DFT results

[rev-vdW-DF2] CdI2-type FeBr2 in P-3m1, same cell size and shape as CoBr2 (remark: without LO-TO splitting): highest-frequency Γ mode without LO–TO splitting = 219 1/cm
[Stillinger-Weber (force field)] Zn5CdS3Se3 in Cm (remark: without LO-TO splitting): highest-frequency Γ mode without LO–TO splitting = 440 1/cm
[PBE] VHfO4 in P-4m2 (remark: without LO-TO splitting): highest-frequency Γ mode without LO–TO splitting = 683 1/cm
[PW91] GeSnO3 in Pm-3m (remark: without LO-TO splitting): highest-frequency Γ mode without LO–TO splitting = 725 1/cm
[optB88-vdW] Pt3S2Se4 in C2/m (remark: doubtful: it relaxed to a cell whose proportions differ from the given one's by over 8%; without LO-TO splitting): highest-frequency Γ mode without LO–TO splitting = 307 1/cm
[PBE] zinc-blende ZnS in F-43m, +1% biaxial strain in the (001) plane (remark: without LO-TO splitting): highest-frequency Γ mode without LO–TO splitting = 260 1/cm; vs experiment: unstrained ZnS (F-43m): highest zone-centre phonon = 277.5 cm⁻¹ (16 K, Raman scattering)
[PBEsol] AlN, +1.5% strain along [11-20], no Poisson relaxation (remark: without LO-TO splitting): highest-frequency Γ mode without LO–TO splitting = 705 1/cm; vs experiment: AlN (F-43m): highest zone-centre phonon = 646 cm⁻¹ (film, infrared spectroscopic ellipsometry)
[r2SCAN] antiperovskite Sc3BPb (remark: without LO-TO splitting): highest-frequency Γ mode without LO–TO splitting = 474 1/cm
[PBE+D3(BJ)] 2H-SnS2 in P-3m1, [11-20]–[0001] shear strain: +0.75% (remark: without LO-TO splitting): highest-frequency Γ mode without LO–TO splitting = 333 1/cm; vs experiment: unstrained SnS2 (P-3m1): highest zone-centre phonon = 339 cm⁻¹ (single crystal, room-temperature far-infrared reflectivity)
[PET-MAD-S 1.6 (machine-learned potential)] AlPbGeH in P3m1 (remark: doubtful: it relaxed to a cell whose proportions differ from the given one's by over 8%; without LO-TO splitting): highest-frequency Γ mode without LO–TO splitting = 1453 1/cm
[PET-OMAD-S+D3(BJ) (machine-learned potential)] InTe in P6_3/mmc, same cell size and shape as InSe (remark: without LO-TO splitting): highest-frequency Γ mode without LO–TO splitting = 255 1/cm
[AM05] SnBr2 in P42/mnm (remark: without LO-TO splitting): highest-frequency Γ mode without LO–TO splitting = 144 1/cm